Task: estimate the HISS result for PtPdTi6 (Pm-3, no. 200).
Answer: volume 16 Å³/atom

Task: estimate the HSE06 result for cubic FeBaO3 (-1.2% equibiaxial strain in (111)).
Answer: volume 12 Å³/atom
As measured, unstrained FeBaO3 (R3m) has a volume of 13.08 Å³/atom (293 K, diffraction).

Task: estimate the vdW-DF3-opt2 result for PtMoTi4 (P4/mmm, no. 123).
Answer: volume 16 Å³/atom

Q: What does PBEsol give for MoP (P-6m2, no. 187) (-1.5% equibiaxial strain in (11-20))?
A: The volume is 14 Å³/atom.
As measured, unstrained MoP (P-6m2) has a volume of 14.35 Å³/atom (diffraction).

Task: estimate the PET-OMat-S (machine-learned potential) result for Na2KCsC4 (Pmm2, no. 25).
Answer: volume 23 Å³/atom

Q: What does LDA give for Tl2KRbBr2Cl2 (P2/m, no. 10)?
A: The volume is 32 Å³/atom.

Q: What does rev-vdW-DF2 give for RbCd4P2Bi (R-3m, no. 166)?
A: The volume is 29 Å³/atom.

Q: What does HSE06 give for C11b AlCr2?
A: The volume is 12 Å³/atom.

Task: estimate the PBEsol result for SnPd2Y (Fm-3m, no. 225) (at p = 5 GPa).
Answer: volume 18 Å³/atom
As measured, SnPd2Y (Fm-3m) at ambient pressure has a volume of 18.81 Å³/atom (diffraction).

Task: estimate the MACE-MPA-0 (machine-learned potential) result for Nb5Ta4 (P-3m1, no. 164).
Answer: volume 18 Å³/atom

Q: What does PET-OMat-S (machine-learned potential) give for Au9Pt2Ni (C2/m, no. 12) (-1.5% equibiaxial strain in (001))?
A: The volume is 17 Å³/atom.

Q: What does r2SCAN give for Ti2SiGe3 (P3m1, no. 156)?
A: The volume is 24 Å³/atom.

Q: What does EAM (force field) give for TaAl3 (P4/mmm) (remark: doubtful: it relaxed to a cell whose proportions differ from the given one's by over 8%)?
A: The volume is 17 Å³/atom.
Measurements on TaAl3 (I4/mmm) find a volume of 15.75 Å³/atom (293 K, diffraction).

Task: estimate the PBEsol result for Zn2AgLa (R-3m, no. 166).
Answer: volume 21 Å³/atom

Task: estimate the optB88-vdW result for ZrTaMo2 (Fm-3m).
Answer: volume 18 Å³/atom

Q: What does rMS-RPBEl give for SnNbTiC (P-6m2, no. 187)?
A: The volume is 15 Å³/atom.